DFT results

crystal & symmetry & system & method & remark & result & measured \\
\hline
orthorhombic MoSi2Ti3 & Fmm2 & - & DFT (PBEsol) & - & polycrystalline P-wave velocity 7.712 km/s; transverse elastic wave velocity in the polycrystal 4.579 km/s; Θ_D (elastic) 615.2 K & - \\
rhombohedral ordered ZnSn0.5Si0.5O3 & R3 & - & SevenNet-l3i5+D3(BJ) (machine-learned potential) & - & frequency of the lowest Γ-point optical mode (negative values denote imaginary frequencies) 110.2 cm^-1 & - \\
trigonal Al3Ni2Ru & P-3m1 & - & DFT (r2SCAN) & - & electronic DOS in a window of about ±0.2 eV centered on the Fermi energy 0.497 states/eV per atom; direction-averaged ω_p 5.149 eV; in-plane Drude plasma frequency 5.121 eV; c-axis Drude plasma frequency 5.204 eV; ρ × λ (directional average) 10.57 10⁻¹⁶ Ω m²; in-plane ρλ product 10.78 10⁻¹⁶ Ω m² & - \\
Zr3Ga & Pm-3n & on the lattice of Ti3Ga & DFT (r2SCAN) & - & mean distance to the closest neighbouring atom 2.602 Å; average distance from the Zr site to its 14 nearest neighbors 2.938 Å & - \\
tetragonal Al2LaPt2 & I4/mmm & - & MACE-MPA-0 (machine-learned potential) & - & formation enthalpy -1.13 eV per atom & - \\
tetragonal B3N2P & I-4m2 & +4.5% uniaxial strain along [100] & DFT (PBEsol) & - & unit-cell parameter c 11.73 Å; mass density 3.226 g/cm^3; mean distance to the closest neighbouring atom 1.673 Å; shortest center-to-vertex distance in the P coordination polyhedron 1.862 Å; maximum first-shell P–neighbour separation r_max 1.893 Å; strain averaged over the two transverse directions -0.620 % & - \\
CdBiSbTe & R3m & - & DFT (r2SCAN) & without LO-TO splitting & top zone-centre optical mode 164 cm^-1 & - \\
tetragonal ordered Ta2.5Nb0.5Si & P-4m2 & - & hybrid DFT (HSE06) & - & mean atomic volume 16.6 Å^3/atom & - \\
monoclinic Al2As4Ba2Ca & C2/m & - & sX-LDA & - & calculated minimum direct band gap 0.618 eV & - \\
tetragonal Al3Rh2Ti & P4/mmm & +0.75% biaxial strain in the (001) plane & DFT (r2SCAN) & - & frequency of the lowest Γ-point optical mode (negative values denote imaginary frequencies) 116.3 cm^-1 & - \\
orthorhombic ordered Sr0.5Ca0.5PtGeSi2 & Amm2 & - & MACE-MPA-0 (machine-learned potential) & - & Voigt–Reuss–Hill shear modulus 33.85 GPa; Hill Young's modulus E_H 90.54 GPa; highest Γ-point phonon frequency of the simulation cell 363.2 cm^-1; ΔE_mix vs. I4mm CaPtGeSi2 and I4mm SrPtGeSi2 1.720 meV atom⁻¹; Poisson's ratio (Voigt–Reuss–Hill average) 0.337; polycrystalline P-wave velocity 4.525 km/s & - \\
hexagonal ordered LaNiAs0.5P0.5 & P-6m2 & - & DFT (PBEsol) & - & mean atomic volume 19.2 Å^3/atom & - \\
tetragonal CuNb4Sn & I422 & - & DFT (r2SCAN) & without LO-TO splitting & top zone-centre optical mode 291 cm^-1 & - \\
AlB2-type CrB2 & P6/mmm & +1.5% shear strain between [1-100] and [11-20] & DFT (LDA) & - & electronic DOS in a window of about ±0.2 eV centered on the Fermi energy 0.833 states/eV per atom; average v_F 2.940 10⁵ m/s; largest atomic spin magnetic moment 0.000 Bohr magnetons; E(ε) − E(0) 1.044 meV atom⁻¹; shear stress 3.061 GPa; spin polarisation of the electronic states near the Fermi level 48.81 % & unstrained CrB2 (hexagonal C32 (AlB2-type), P6/mmm): ordered moment = 0.5 μB (single crystal, for Cr, neutron scattering) \\
orthorhombic SrSnO3 (strontium tin oxide) & Cmcm & on the lattice of CaSnO3 & TASK & - & calculated band gap 4.70 eV & unstrained SrSnO3 (Pnma): band gap = 4.16 eV \\
rhombohedral ordered Sn0.8Ge0.2Se & R-3m & - & DFT (PBEsol) & - & bulk modulus K 58 GPa & - \\
tetragonal OsO4 (osmium tetraoxide) & I-42m & - & rVV10 & - & mean atomic volume 15.6 Å^3/atom & OsO4 (C2): volume = 16.43 Å³/atom (diffraction) \\
hexagonal CsLaTe2 & P6_3/mmc & - & DFT (r2SCAN) & - & mean atomic volume 43.8 Å^3/atom & - \\
monoclinic ordered Mg0.5Zn0.5Se0.25Te0.75 & Cm & on the lattice of Mg2Zn2STe3 & r2SCAN+D3(BJ)-ATM & - & calculated minimum direct band gap 1.926 eV & - \\
rhombohedral ordered Ba0.5Sr0.5SeO4 & R-3 & - & DFT (PBEsol) & - & calculated minimum direct band gap 3.946 eV & - \\
tetragonal ordered Mg0.5Hg0.5GeAs2 & I-4 & -2.4% uniaxial strain along [001] & PET-OMAD-S (machine-learned potential) & without LO-TO splitting & top zone-centre optical mode 291 cm^-1 & - \\
trigonal CaSn2Te3 & P-3m1 & - & DFT (PBEsol) & - & C13 34.42 GPa; C33 67.02 GPa; C44 41.56 GPa; Poisson's ratio (Voigt–Reuss–Hill average) 0.253; polycrystalline P-wave velocity 3.701 km/s; transverse elastic wave velocity in the polycrystal 2.127 km/s & - \\
monoclinic Bi3K3S2Se3Te & Cm & - & DFT (LDA) & doubtful: it includes the strain energy of another functional's geometry & ΔE_mix vs. R3m KBiSSe and R3m KBiTeSe 15.57 meV atom⁻¹ & - \\
monoclinic AgAuNi10 & C2/m & - & DFT (PBEsol) & - & mass density 10.76 g/cm^3; mean distance to the closest neighbouring atom 2.459 Å; unit-cell parameter a 7.170 Å; unit cell dimension b 7.167 Å; unit-cell parameter c 5.647 Å; angle β between the conventional lattice vectors a and c 108.5 ° & - \\
monoclinic ordered Mg0.25Cd0.25Hg0.5S & Pm & - & optB88-vdW & - & formation enthalpy -0.69 eV per atom & - \\
InBPSb & R3m & -1% uniaxial strain along [0001] & DFT (r2SCAN) & - & mean atomic volume 21.8 Å^3/atom & - \\
trigonal Mo3S7SnTe & P3m1 & - & rVV10 & - & mean atomic volume 20.5 Å^3/atom & - \\
rhombohedral BBa2IN2 & R-3m & - & SG4 & - & formation enthalpy -1.28 eV per atom & - \\
trigonal Al2InN6Sc3 & P3m1 & - & TASK & - & calculated minimum direct band gap 2.229 eV & - \\
orthorhombic FeGe4Pd2RuSr2 & C222 & - & DFT (PBEsol) & - & formation enthalpy -0.57 eV per atom & - \\
rhombohedral ordered In0.8Ga0.2As0.8Sb0.2 & R3m & - & hybrid DFT (HSE06) & doubtful: the gap is so narrow that the bands may be inverted & direction-averaged hole mass m_h (harmonic mean) 0.061 m_0 & - \\
rhombohedral AgCNS & R3m & - & DFT (PBEsol) & without LO-TO splitting & top zone-centre optical mode 2164 cm^-1 & AgCNS (C2/c): highest zone-centre phonon = 2150 cm⁻¹ (powder, Raman) \\